Mg8Hg8Zn16CSe32 [Cm], no spin | r2SCAN+rVV10 | average volume per atom 24.4 A^3/atom
Mn3Pt7 [C2/m], species: O2 | DFT-r2SCAN | exothermicity of the O2 uptake reaction 5.38 eV per molecule | first-step gravimetric O2 capacity 0.9 %
chalcopyrite AgAlS2 [I-42d] | DFT-HSE06 | theoretical smallest direct band-gap energy E_g,dir 3.17 eV | theoretical band gap in the presence of spin-orbit coupling 3.16 eV; vs experimental value: band gap = 3.19 eV (single crystal, 300 K, thermoreflectance), band gap = 3.13 eV (single crystal, room-temperature gap)
CdGeAsP [I212121] | r2SCAN+rVV10, without spin-orbit coupling, averaged at 300 K, over all directions | avg. m_h* 0.29 mₑ
Bi7NbSi8O28 [P1] | DFT-r2SCAN | average volume per atom 13.3 A^3/atom
Ba2InBi3 [Pnma] | DFT-r2SCAN | E_f -0.79 eV atom⁻¹
La2PI2 [P-3m1] | r2SCAN+rVV10 | total magnetic moment per atom 0.00 μB/atom
Ge2SiSe6 [C2/c] | r2SCAN+rVV10 | E_f -0.32 eV atom⁻¹
Hf2PdSb3 [P-4m2] | DFT-PBEsol | average volume per atom 21.5 A^3/atom
(H3O)4HfNbF12 [P-1] | DFT-HSE06 | theoretical VBM–CBM gap 2.54 eV
ordered Ga0.5Al0.5N (010) surface [Pna21] | DFT-r2SCAN | E_surf 2.24 J m⁻²
Sr2CeMnO6 [P21/c], start: r²SCAN | spin-polarised G₀W₀@r2SCAN (with PBEsol+U's spin-orbit coupling added) | r2SCAN+G0W0 band gap with SOC 3.69 eV | energy separation between spin-up and spin-down conduction band minima from single-shot GW on r2SCAN with SOC 0.00 eV | energy of the lowest unoccupied d level above the conduction band minimum (G0W0 on r2SCAN, with SOC) 0.00 eV